[DFT-r2SCAN] ordered W0.75Mo0.25Si2 (Cmmm), (100) in-plane biaxial strain of +1%: lattice constant a = 4.525 Å, lattice constant b = 7.886 Å, lattice constant c = 9.176 Å, density = 8.846 g/cm³, mean distance to the nearest neighbour = 2.602 Å, shortest distance from W to its first shell of neighbours = 2.609 Å
[PET-OMat-S (machine-learned potential)] ScCoH2 (Pmmm): energy of formation = -0.2 eV/atom
[DFT-r2SCAN] PbCdSeTe (R3m): theoretical band gap = 0.4 eV
[RPBE] VW2N3 (R32), R32 ordering, 67% unlike pairs: density of states within about 0.4 eV of the Fermi level = 0.495 states/eV per atom
[DFT-r2SCAN] PdF2-type MgF2 (remark: doubtful: it includes the strain energy of another functional's geometry): energy of formation = -3.8 eV/atom; vs experimental value: MgF2 (P42/mnm): formation enthalpy -1100 kJ/mol
[DFT-r2SCAN] C15 Au2Pb, (001) in-plane biaxial strain of +0.8% (remark: doubtful: the k-mesh, or the interpolation on it, may be too coarse): energy relative to the unstrained cell = 0.920 meV/atom, mean in-plane stress, positive in tension = 0.857 GPa
[DFT-PBEsol] TiS (P-6m2), -2% uniaxial strain along [0001]: volume = 14 Å³/atom; vs experimental value: unstrained TiS (R-3m): volume 14.86 Å³/atom (diffraction)
[DFT-PBEsol] TiBi (P63/mmc): density of states within about 0.2 eV of the Fermi level = 0.945 states/eV per atom, mean Fermi velocity = 2.210 10⁵ m/s